DFT results

Sc4C3P in No. 166; r²SCAN; volume: 14.2 Å³/atom
Y3ScO6 in No. 148, 8 GPa; HSE; volume: 13.4 Å³/atom
Fe5PtPdNi in No. 38, biaxial ε∥ = -0.5%, (001) plane; EAM (force field); volume: 12.2 Å³/atom
C9H8BrNO in No. 2, 4 GPa; rVV10; volume: 8.6 Å³/atom [experiment: C9H8BrNO (P-1) at ambient pressure: volume 10.67 Å³/atom (298 K, diffraction)]
vanadium digermanide in No. 180, biaxial ε∥ = -1%, (0001) plane; GGA-PBEsol; volume: 14.0 Å³/atom
Cs2NaMnH6 in No. 164, biaxial ε∥ = +3%, (0001) plane; AM05; volume: 20.8 Å³/atom
Sc8Ru6CoRh in No. 65, uniaxial [010] strain of +1.5%; PET-OMAD-S (machine-learned potential); volume: 15.8 Å³/atom
Na3SiTe3 in No. 12; SevenNet-0 (machine-learned potential); volume: 31.7 Å³/atom [experiment: Na3SiTe3 (P21/c): volume 30.87 Å³/atom (diffraction)]
In5GaAl2N2P6 in Cm, -2% uniaxial strain along [001]; GGA-PBEsol; volume: 20.7 Å³/atom
MgTaNi2 in No. 123; GGA-PBEsol; volume: 14.6 Å³/atom
Ga4Al3P2As5 in No. 44; GGA-PBEsol; volume: 22.0 Å³/atom
Ta6W5Ru in No. 71; MACE-MPA-0 (machine-learned potential); volume: 16.9 Å³/atom